Simulation summary

r2SCAN+rVV10 gives K3ZrS3 (C2/m) a formation energy from the elements of -1.52 eV atom⁻¹. DFT (r2SCAN) gives LaYPdAu (F-43m) a formation energy from the elements of -0.81 eV atom⁻¹. DFT (r2SCAN) predicts that MnPdAu2 (I-4m2) has a formation energy from the elements of -0.34 eV atom⁻¹. DFT (r2SCAN) predicts that FePt2Au (P4/mmm) has a formation energy from the elements of -0.20 eV atom⁻¹. r2SCAN+rVV10 predicts that silver indium sulfide (P3m1) has a formation energy from the elements of -0.44 eV atom⁻¹. r2SCAN+U+rVV10 predicts that KCoI3 (P63/mmc) has a formation energy from the elements of -0.78 eV atom⁻¹. DFT (r2SCAN) gives CaCuAl (Pnma) a formation energy from the elements of -0.29 eV atom⁻¹. r2SCAN+rVV10 predicts that KRuP (P4/nmm) has a formation energy from the elements of -0.64 eV atom⁻¹. DFT (r2SCAN) predicts that TiNbCo2 (P4/mmm) has a formation energy from the elements of -0.26 eV atom⁻¹. DFT (r2SCAN) gives Mg3Hf5 (Pmm2) a formation energy from the elements of 0.06 eV atom⁻¹. DFT (r2SCAN) predicts that filled skutterudite CeOs4As12 has a formation energy from the elements of -0.43 eV atom⁻¹. DFT (r2SCAN) predicts that Eu2RhH7 (C2/c) has a formation energy from the elements of -0.61 eV atom⁻¹. DFT (r2SCAN) gives CsRb(ClO3)2 (C2/c) a formation energy from the elements of -0.80 eV atom⁻¹. r2SCAN+U+rVV10 predicts that Ni(BF4)2 (C2/c) has a formation energy from the elements of -2.79 eV atom⁻¹. DFT (r2SCAN) predicts that ZrNi15Sb4 (P4/mmm) has a formation energy from the elements of -0.15 eV atom⁻¹. DFT (r2SCAN) predicts that monazite-type europium phosphate has a formation energy from the elements of -2.97 eV atom⁻¹. When it is measured, the formation enthalpy is -1870 kJ/mol (powder, 298 K, oxide melt solution calorimetry).